First-principles data

At the HSEsol level, CaCo2Si2 (I4/mmm) shows a computed bandgap energy of 0.0 eV.
At the r²SCAN level, LaRh$_{4}$In$_{6}$ (I$\bar{4}$2m, tetragonal) shows a computed bandgap energy of 0.0 eV.
According to HSE, a Rb$_{2}$HOBr(010) slab (P2$_{1}$/m, monoclinic) (film thickness 8.8 Å) has a computed bandgap energy of 4.6 eV.
According to HISS+SOC, a cubic Rb$_{3}$Bi(110) slab (film thickness 15.8 Å) has a computed bandgap energy of 0.0 eV.
According to r²SCAN, a Hf$_{2}$AgCu(110) slab (P4mm, tetragonal) (film thickness 7.0 Å) has a computed bandgap energy of 0.0 eV.
At the SOGGA level, an Au$_{2}$Pd$_{3}$Sn$_{2}$(100) slab (C2/m, monoclinic) (film thickness 9.0 Å) shows a computed bandgap energy of 0.0 eV.
At the HSEsol level, Li$_{2}$CdGeS$_{4}$ (Pmn2$_{1}$, orthorhombic) shows a computed bandgap energy of 3.4 eV. Experiment gives it a band gap of 3.15 eV.
At the HSEsol level, a Pt$_{2}$Pd$_{8}$Bi(100) slab (C2/m, monoclinic) (film thickness 20.7 Å) shows a computed bandgap energy of 0.0 eV.
According to HISS, NiBi2F8 (C2/m) (remark: not the ground state; doubtful: the k-points may have missed a band edge, or a crossing of bands) has a computed bandgap energy of 6.2 eV.
At the evGW0@r2SCAN level, La$_{3}$SO$_{3}$ (R$\bar{3}$, rhombohedral) shows a computed bandgap energy of 1.5 eV.
According to HSE, SrI2 (Pbca) has a computed bandgap energy of 4.9 eV.
According to HSE, a Sc$_{2}$VC$_{2}$(110) slab (C2/c, monoclinic) (film thickness 9.1 Å) has a computed bandgap energy of 0.0 eV.
At the r²SCAN level, a V$_{8}$Mo(100) slab (I4/mmm, tetragonal) (film thickness 13.4 Å) shows a computed bandgap energy of 0.0 eV.
At the HSE level, a Ti$_{6}$Ta$_{2}$Mo(0001) slab (P$\bar{3}$, trigonal) (film thickness 11.2 Å) shows a computed bandgap energy of 0.0 eV.
At the r2SCAN+SOC level, a Ti$_{2}$InN MAX phase(10$\bar{1}$0) slab (film thickness 5.3 Å) shows a computed bandgap energy of 0.0 eV. Experiment gives bulk Ti2InN (Cr2AlC type, P63/mmc) a band gap of 0 eV (a metal, no gap).
According to N12-SX, a (100) film of AgCu7 (about 7 Å thick) has a computed bandgap energy of 0.0 eV.
According to r2SCAN+D4, a beta-TeO$_{3}$(10$\bar{1}$0) slab (film thickness 4.3 Å) (remark: doubtful: the cells may differ in a second way, such as a distortion that only some of them made, so their differences needn't come from the stated change) has a computed bandgap energy of 2.1 eV. In the lab, bulk TeO3 (R-3c) shows a band gap of 3.1 eV (reanalysis of a published diffuse reflectance spectrum).
According to HISS, YNb$_{2}$O$_{6}$ (C2/m, monoclinic) has a computed bandgap energy of 0.0 eV.
According to BEEF-vdW, an AlBNP(11$\bar{2}$0) slab (P3m1, trigonal) (film thickness 4.7 Å) has a computed bandgap energy of 1.6 eV.
At the HSE12 level, a CaPd$_{2}$In$_{7}$(100) slab (I4/mmm, tetragonal) (film thickness 4.6 Å) shows a computed bandgap energy of 0.0 eV.
According to HSE, a Mo$_{2}$P$_{3}$As(010) slab (Cm, monoclinic) (film thickness 9.4 Å) has a computed bandgap energy of 0.0 eV.
According to HSE, a ZrTiO$_{4}$(001) slab (P2$_{1}$, monoclinic) (film thickness 15.3 Å) has a computed bandgap energy of 3.4 eV. As measured, bulk ZrTiO4 (alloy, Pbcn) has a band gap of 3.65 eV (diffuse reflectance at room temperature).
According to HSE, a (100) surface slab of BaAu$_{3}$Ge (~12 Å thick, indexed on the ordered crystal's axes, outermost Au replaced by Ag) has a computed bandgap energy of 0.0 eV.
At the r2SCAN+rVV10 level, a PtNi$_{5}$(101) slab (P4/mmm, tetragonal) (film thickness 12.5 Å) shows a computed bandgap energy of 0.0 eV.